Ni5Rh4Ru (P3m1), under biaxial strain of +2.25% in the (0001) plane; r2SCAN-L (remark: doubtful); net magnetic moment 0.4 μB per atom
AlAs3Ga2 (Cmc21); DFT-HSE06; computed band gap 1.7 eV
C7H8Se (P21), at 0.5 GPa; rVV10 (remark: without LO-TO splitting); highest zone-center phonon frequency 3127 cm⁻¹
CuHf2IrTi2 (P4/mmm); DFT-PBEsol; lowest optical phonon at the zone centre (negative if imaginary) 77.72 cm⁻¹
CsHg2Te4Tl (I222); DFT-r2SCAN; elastic Debye temperature 96.60 K
Pb2Si2CGe3 (Cmm2), on the lattice of Sn2Si2CGe3; SOGGA; density of states within about 0.2 eV of the Fermi level 0.301 states/eV per atom
Be2Cd3Se3Te2 (R3m), P = 4 GPa; DFT-r2SCAN; volume 21 Å³ per atom
layered LiCrO2 (R-3m), +1.6% uniaxial strain along [0001]; DFT-PBEsol (remark: not the ground state); volume 9 Å³ per atom [measured: unstrained LiCrO2 (R-3m): volume = 8.76 Å³/atom (diffraction)]
AgI3 (R-3m), at 4.5 GPa; DFT-r2SCAN; volume 34 Å³ per atom
A15 IrV3 (Pm-3n); MACE-MPA-0 (machine-learned potential); formation energy -0.5 eV per atom
Pb3STeSe (C2/m), +2.4% biaxial strain in the (100) plane; AM05 (remark: doubtful: the gap is so narrow that the bands may be inverted); hole mass (harmonic mean over directions) 0.146 m_e
cubic copper nitride, shear strain of +3.6% between the [001] and [110] directions; GAM; energy relative to the unstrained cell 0.812 meV/atom; shear stress 0.480 GPa
Cu4Ni3Rh (I4/mmm), P = 10 GPa; DFT-PBEsol; density of states within about 0.2 eV of the Fermi level 1.430 states/eV per atom; spin polarisation near the Fermi level -35.12 %; largest spin moment on one atom 0.374 μB
Ag7Ga3 (C2/m); DFT-HSE06; volume 17 Å³ per atom
C7H3F2N (P21/m), P = 1 GPa; r2SCAN+D3(BJ); lattice constant a 3.566 Å; lattice constant b 7.370 Å; lattice constant c 10.41 Å; density 1.690 g/cm³; mean distance to the nearest neighbour 1.196 Å; shortest distance from N to its first shell of neighbours 1.156 Å
Sc2S2Te (Immm); DFT (LDA); computed smallest direct gap 0.972 eV
Ba2IrO6 (Fm-3m), ε_biax = +4.5% in the (110) plane, all other strains zero; vdW-DF2; computed band gap 0.0 eV
InNb15 (Pm-3m), shear strain of +3% between the [001] and [110] directions; DFT-PBEsol; density of states within about 0.4 eV of the Fermi level 1.087 states/eV per atom; energy relative to the unstrained cell 1.400 meV/atom; shear stress 0.869 GPa
Ir2NiPt (Cmcm); optB88-vdW (remark: doubtful: the average over energy may be far from the value at the Fermi level itself, and can even change the other way); density of states within about 0.2 eV of the Fermi level 1.368 states/eV per atom
Ag2CaSe4 (I41/a), P = 1 GPa; LDA+SOC; density of states within about 0.4 eV of the Fermi level 0.336 states/eV per atom
Al3Cu2Zn (P4/mmm); optB88-vdW; density of states within about 0.2 eV of the Fermi level 0.294 states/eV per atom
HfTiNbPb (P4mm); DFT-r2SCAN; density of states within about 0.2 eV of the Fermi level 0.618 states/eV per atom; mean Fermi velocity 4.038 10⁵ m/s; shear modulus (Hill average) 52.85 GPa; Young's modulus (Hill average) 138.3 GPa; elastic constant C11 175.4 GPa; elastic constant C12 107.3 GPa
CuC2N3 (Cmcm); rev-vdW-DF2; mean electron effective mass 0.38 electron masses
KAg3HfTe4 (P-43m); PET-MAD-S 1.6 (machine-learned potential); volume 36 Å³ per atom
iron distannide (FeSn2) (I4/mcm), shear strain of +3% between the [100] and [001] directions; MVS; computed band gap 0.0 eV
Ag2SSe2Sn (Cmc21); DFT-r2SCAN; volume 27 Å³ per atom
FN5Y6 (C2/m), under biaxial strain of +2% in the (001) plane; DFT-PBEsol; density of states within about 0.4 eV of the Fermi level 0.210 states/eV per atom; energy relative to the unstrained cell 10.77 meV/atom; mean in-plane stress, positive in tension 5.984 GPa
AlCo6 (R-3), P = 3 GPa; MEAM (force field); volume 11 Å³ per atom
phosphorus trifluoride (PF3) (Ama2); HSEsol; computed smallest direct gap 7.438 eV; median energy of the optical transitions 13.76 eV
strontium magnesium fluoride (SrMgF4) (Cmcm); DFT-HSE06; computed band gap 8.5 eV
CF2Sc2 (R-3m), shear strain of +0.75% between the [11-20] and [0001] directions; rev-vdW-DF2 (remark: doubtful); hole mass (harmonic mean over directions) 1.069 m_e
cubic BaO3V, +1.5% strain applied along the [111] axis; DFT-PBEsol; lattice constant a 3.910 Å; density 6.566 g/cm³; mean distance to the nearest neighbour 2.114 Å; shortest distance from Ba to its first shell of neighbours 2.748 Å; longest distance from Ba to its first shell of neighbours 2.781 Å; mean transverse strain -0.310 % [measured: unstrained BaO3V (Pm-3m): a = 3.943 Å (295 K, Rietveld analysis of diffraction data)]